Calculated properties

compound	symmetry	system	measured	functional	remark	result
WSSe	P-3m1, trigonal	sheet, number of layers: 3	-	PBE+D3(BJ)	-	mean nearest-neighbour distance 2.454 Å; thickness between the outermost atoms 15.76 Å; avg. interlayer spacing 6.248 Å
VIr3	I4/mmm, tetragonal	-	-	PBE+rVV10L	doubtful: it includes the strain energy of another functional's geometry	formation energy -0.39 eV per atom
Zr3TiN2	Amm2, orthorhombic	neutral point defect Vac_Zr (site 1 of 2), 24-atom supercell, referenced to the pure elements	-	PBE	-	defect formation energy 3.34 eV
zinc-blende ZnSe(110) slab	F-43m, cubic	d_slab = 11.8 Å	electron affinity = 4.12 eV ((110) face, photoemission ionisation energy minus band gap)	LDA	-	CBM depth below vacuum 4.08 eV
Pb2TeS	R-3m, rhombohedral	point defect O_S, substituted fraction x = 1/7	-	PBEsol	-	a-axis length 4.370 Å; c-axis lattice parameter 21.20 Å; average nearest-neighbor distance at the 6-coordinate dopant site 2.930 Å; volume change per atom -0.876 %
Ta2WSi6(001) slab	C222, orthorhombic	d_slab = 6.5 Å	-	r2SCAN	-	work function Φ 4.03 eV
trisilver tetroxide (Ag3O4)	P21/c, monoclinic	(010) surface, d_slab = 9.2 Å	-	r2SCAN+D3(BJ)	doubtful: it includes the strain energy of another functional's geometry	E_surf 1.32 J/m^2
In2GaAlP4(11-20) slab	P3m1, trigonal	d_slab = 6.1 Å	-	PBEsol	doubtful: it includes the strain energy of another functional's geometry	E_surf 0.76 J/m^2
SnGe2SeTe2	P3m1	(11-20) surface, 6.3 Å film	-	PBEsol	-	IP 4.64 eV
Cs2PbGeBr6	Fm-3m, cubic	-	-	PBE	doubtful: it includes the strain energy of another functional's geometry	formation energy -1.32 eV per atom
BeGeAs2	R3m	(11-20) surface, 7.6 Å film	-	WC	-	IP 4.98 eV
TaNbAsP	Imm2, orthorhombic	-	-	PBEsol	-	V/N 16.3 Å³/atom
cubic lithium iodide(001) slab	-	d_slab = 8.9 Å	-	RPBE	doubtful: it includes the strain energy of another functional's geometry	E_surf 0.04 J/m^2
RbKGeF6	P3m1	(11-20) surface, 5.9 Å film	-	PET-MAD-S 1.6 (machine-learned potential)	-	E_surf 0.41 J/m^2
MnBi2P2I2	R-3m, rhombohedral	sheet, 1L nanosheet	-	LDA	-	work function Φ 4.98 eV
Al3GaPAs2Sb	Cm	-	-	PBEsol	-	directional harmonic mean hole mass ⟨1/m_h*⟩⁻¹ 0.190 m₀; Hill-averaged shear modulus G_H 38.39 GPa; VRH Young's modulus 97.13 GPa; highest Γ-point phonon frequency of the simulation cell 383.9 1/cm; energy relative to the composition-weighted average of Ga4PAs2Sb and Al4PAs2Sb in their Cm forms 1.830 meV per atom
LuAlO3	R32	-	-	PBEsol	-	directional harmonic mean hole mass ⟨1/m_h*⟩⁻¹ 1.625 m₀
rhombohedral BiAlO3(11-20) slab	-	d_slab = 8.1 Å	-	r2SCAN	-	IP 5.47 eV
titanium orthosilicate (TiSiO4)	Cmmm, orthorhombic	(100) surface, d_slab = 9.4 Å	-	BLYP	-	CBM depth below vacuum 6.57 eV
Bi2SSeTe	R3m, rhombohedral	sheet, 1L nanosheet	-	PET-OMAD-S+D3(BJ) (machine-learned potential)	-	cleavage energy 0.64 J/m^2
SnSeS	-	sheet	-	MACE-MPA-0 (machine-learned potential)	-	formation energy -0.37 eV per atom
Ti3WC2	Ima2, orthorhombic	neutral point defect Vac_Ti (site 2 of 2), simulation box of 24 atoms	-	PBE	-	electronic DOS in a window of about ±0.4 eV centered on the Fermi energy 0.600 states/eV per atom
Sr4HfZrTi2O12	I4/mmm	-	-	PBE	doubtful	directional harmonic mean hole mass ⟨1/m_h*⟩⁻¹ 1.327 m₀
B20 cobalt monosilicide	P213, cubic	neutral point defect C_i, simulation box of 32 atoms	-	PBEsol	-	maximum displacement of a host atom from its unrelaxed position 0.129 Å
Ga3PAs2(010) slab	Imm2, orthorhombic	d_slab = 17.8 Å	-	SCAN	-	theoretical lowest direct band-gap energy E_dir 1.471 eV
Ge2Sb2Se5	P-3m1, trigonal	-	-	r2SCAN+rVV10	-	formation energy -0.23 eV per atom
HfZrN2	P4/mmm	-	-	PBE	-	theoretical VBM–CBM gap 0.00 eV
BaAg2HfO4	C2/m, monoclinic	-	-	PBEsol	-	a-axis length 12.49 Å; unit cell dimension b 3.395 Å; c-axis lattice parameter 6.712 Å; density 7.030 g/cm³; mean nearest-neighbour distance 2.101 Å; average distance d_avg from Hf to the 6 nearest atoms 2.111 Å
Al3PAs2	P3m1, trigonal	neutral point defect Vac_P, 24-atom supercell, referenced to the pure elements	-	AM05	doubtful: it includes the strain energy of another functional's geometry	defect formation energy 4.01 eV
epsilon-titanium(II) hydride	I4/mmm, tetragonal	point defect O_H, O doping level: 25%	-	PBEsol	-	electronic DOS in a window of about ±0.4 eV centered on the Fermi energy 0.374 states/eV per atom
Heusler VMn2Al	Fm-3m, cubic	-	-	RPBE	doubtful: the average over energy may be far from the value at the Fermi level itself, and can even change the other way	spin polarization ratio near the Fermi energy -87.71 %
YScAl2O6	R32, rhombohedral	-	-	SevenNet-l3i5 (machine-learned potential)	-	formation energy -3.21 eV per atom